Simulation summary

Within r2SCAN+rVV10, TbTiTaN4 (space group Pnma) is found to have a volume of 12.2 Å³ per atom. monoclinic TiGaO₃ (space group C2/m) was studied in r2SCAN+U, where its volume equals 11.3 Å³ per atom. Within DFT (r2SCAN), hexagonal Ir₃FeU₂ (space group P6₃/mmc) is found to have a volume of 17.4 Å³ per atom. tetragonal HgAg₂GeTe₄ (space group I-42m) was studied in r2SCAN+D4, where its volume equals 31.8 Å³ per atom. tetragonal AgNbLa₂ (space group P4/nmm) was studied in DFT (r2SCAN), where its volume equals 28.7 Å³ per atom. orthorhombic AlGe₄ (space group Cmcm) (spin-unpolarized) was studied in DFT (r2SCAN), where its volume equals 21.7 Å³ per atom. Within DFT (r2SCAN), tetragonal Ni₃MoTi₄ (space group P4/mmm) is found to have a volume of 13.9 Å³ per atom. Within DFT (r2SCAN), Fe3Cu5 (space group P21/m) is found to have a volume of 11.6 Å³ per atom. Within r2SCAN+rVV10, tetragonal BeMgTe₂ (space group P4₁2₁2) is found to have a volume of 28.5 Å³ per atom. tetragonal AlMnSi (space group I4mm) was studied in DFT (r2SCAN), where its volume equals 12.0 Å³ per atom. hexagonal Co₂Mo₂Zr₃Si₂ (space group P-6m2) was studied in DFT (r2SCAN), where its volume equals 16.3 Å³ per atom. tetragonal MnBiF₆ (space group P4₂/m) was studied in r2SCAN+U+rVV10, where its volume equals 12.3 Å³ per atom. orthorhombic Pd₃Nd₂Sb₄ (space group Pnma) was studied in r2SCAN+rVV10, where its volume equals 23.2 Å³ per atom. Within DFT (r2SCAN), orthorhombic RuScAu₂O₆ (space group Imma) is found to have a volume of 12.4 Å³ per atom. tetragonal IrMnLa₂N₄ (space group P4/mmm) was studied in DFT (r2SCAN), where its volume equals 13.9 Å³ per atom. Within r2SCAN+U, orthorhombic ScFe₃O₆ (space group Pna2₁) is found to have a volume of 11.1 Å³ per atom. Ba2PtSiO6 (space group Pnma) was studied in DFT (r2SCAN), where its volume equals 15.2 Å³ per atom. Zr3GeO8 (space group I-42m) was studied in hybrid DFT (HSE06), where its volume equals 10.9 Å³ per atom. When it is measured, the volume is 10.91 Å³/atom (diffraction). triclinic Cu₃SiO₃ (space group P1) was studied in DFT (r2SCAN), where its volume equals 12.8 Å³ per atom. Ca4MgO5 (space group R-3m) was studied in r2SCAN+U, where its volume equals 12.9 Å³ per atom. Within DFT (r2SCAN), YCoHfN3 (space group Pnma) is found to have a volume of 11.4 Å³ per atom. Within DFT (r2SCAN), hexagonal Mo₃Al₂N₆ (space group P6₃22) is found to have a volume of 9.6 Å³ per atom. trigonal Cu₂OsTi₈Te (space group P3m1) was studied in HSE06+D3, where its volume equals 14.9 Å³ per atom. rhombohedral perovskite CsGeI₃ was studied in DFT (r2SCAN), where its volume equals 44.6 Å³ per atom. In the lab, it shows a volume of 42.79 Å³/atom (293 K, diffraction).